Computed values

| formula | space group | case | measured | functional | remark | result |
|---|---|---|---|---|---|---|
| chalcostibite CuSbS2 | Pnma | - | smallest direct gap = 1.41 eV (orthorhombic chalcostibite, powder, UV-VIS-NIR diffuse reflectance) | DD-r2SCANH | - | computed minimum direct band gap 1.470 eV |
| epsilon-In2S3 | - | [0001]–[1-100] shear strain: +3% | unstrained In2S3 (β, I41/amd): smallest direct gap = 2.03 eV (300 K, optical) | HSE06 hybrid DFT | - | computed minimum direct band gap 1.691 eV; ΔE vs. the undeformed cell 1.306 meV atom⁻¹; tangential stress 0.626 GPa |
| monoclinic AlSiTe3 | #12 | under biaxial strain of +1.5% in the (001) plane | - | r2SCAN0 | - | computed minimum direct band gap 2.635 eV |
| Te2Se | R3m | -3% biaxial strain in the (0001) plane | - | r2SCAN0 | - | computed minimum direct band gap 1.741 eV |
| SrAu6F8 | R-3 | - | - | B3LYP | - | computed minimum direct band gap 1.231 eV |
| monoclinic Be2ZnSe3 | #9 | under biaxial strain of +2.4% in the (001) plane | - | DD-r2SCANH | - | computed minimum direct band gap 4.239 eV |
| SrZrAs2O8 | C2/m | at 12 GPa | - | revPBE0 | - | computed minimum direct band gap 6.480 eV |
| orthorhombic CsMgAgS2 | #67 | - | - | r2SCAN meta-GGA | - | computed minimum direct band gap 2.813 eV |
| Mg2ZnC3N6 | C2/m | at 4 GPa | - | HSE06 hybrid DFT | - | computed minimum direct band gap 4.665 eV |
| MgO | - | [001]–[110] shear strain: +4.5% | unstrained MgO (Fm-3m): band gap = 7.6 eV | DSH | - | computed minimum direct band gap 8.279 eV |
| tetragonal Mg3BN3 | #123 | under 5 GPa | - | GLLB-SC | - | computed minimum direct band gap 1.901 eV |
| rhombohedral Ag6TeO6 | #148 | - | - | TASK | - | computed minimum direct band gap 1.311 eV |
| tetragonal Ca4PBiO | #107 | - | - | GGA-PBEsol | - | computed minimum direct band gap 1.126 eV |
| 15R-ZnS | - | - | ZnS (F-43m): band gap = 3.7 eV (295 K, optical transmission) | r2SCAN+D3(BJ) | - | computed minimum direct band gap 2.762 eV |
| monoclinic Ca3AsF3 | #11 | - | - | RS-DDH | - | computed minimum direct band gap 2.127 eV |
| cubic ordered Mg0.5Cd0.5In2O4 | #216 | - | - | HSE06 hybrid DFT | - | computed minimum direct band gap 3.074 eV |
| monoclinic Ag2HgSiS3Se | #8 | - | - | B1WC | - | computed minimum direct band gap 1.488 eV |
| cubic ordered Ga0.75Al0.25N | #215 | - | Ga0.75Al0.25N (alloy, P63mc): band gap = 3.95 eV (film, 106 nm, 300 K, spectroscopic ellipsometry) | rev-vdW-DF2 | - | computed minimum direct band gap 2.343 eV |
| beta-PtO2 | - | [001] axis strained uniaxially by -4.5% | - | HSE06 hybrid DFT | - | computed minimum direct band gap 2.206 eV; ΔE vs. the undeformed cell 30.25 meV atom⁻¹; axial stress under uniaxial loading (tensile positive) -19.25 GPa |
| Mg4Cd2Te3S3 | P1 | - | - | DSH+SOC | - | computed minimum direct band gap 2.929 eV |
| tetragonal Zr2GeTiO8 | #82 | - | - | HSE06 hybrid DFT | - | computed minimum direct band gap 5.195 eV |
| tetragonal Zr3Pt4As4 | #121 | - | - | GGA-PBEsol | - | computed minimum direct band gap 0.349 eV |
| ZrPtS2Se2 | C2/m | - | - | HSE06 hybrid DFT | - | computed minimum direct band gap 1.181 eV |
| triclinic ordered Mg0.5Hg0.5SnAs1.5P0.5 | #1 | under biaxial strain of +0.75% in the (001) plane | - | DFT-LDA | doubtful: the gap is so narrow that the bands may be crossed or inverted | computed minimum direct band gap 0.069 eV |